Calculated properties

cubic EuPd2 (space group No. 227) / r2SCAN meta-GGA / average volume per atom 19.5 Å³/atom
EuTe (space group Pm-3m) / r2SCAN meta-GGA / average volume per atom 32.0 Å³/atom; vs measured: EuTe (Fm-3m): volume = 35.68 Å³/atom (diffraction)
monoclinic Bi2Rh (space group No. 14) / r2SCAN meta-GGA / average volume per atom 24.8 Å³/atom; vs measured: volume = 24.14 Å³/atom (diffraction)
hexagonal AsKSn (space group No. 186) / r2SCAN meta-GGA / average volume per atom 31.6 Å³/atom; vs measured: volume = 31.13 Å³/atom (diffraction)